PBE gives hexagonal TiSiC<sub>2</sub> (P6<sub>3</sub>mc, hexagonal) a bulk modulus of 178 GPa.
vdW-DF predicts that hexagonal MoP (P6<sub>3</sub>/mmc, hexagonal) (remark: doubtful: it includes the strain energy of another functional's geometry) has a formation energy of -0.48 eV/atom.
WC predicts that a freestanding sheet of BiSbTe<sub>3</sub> (in-plane ε<sub>xx</sub> = ε<sub>yy</sub> = +0.75%) has an electron affinity of 4.30 eV.
PET-OMat-S+D3(BJ) (machine-learned potential) predicts that delafossite CuInO2 (R-3m) (-3% uniaxial strain along [0001], other dimensions held) (remark: without LO-TO splitting) has a highest zone-center phonon frequency of 702 cm-1. Measurements on unstrained CuInO2 (3-layer polytype, R-3m) find a highest zone-centre phonon of 678 cm⁻¹ (powder, Raman).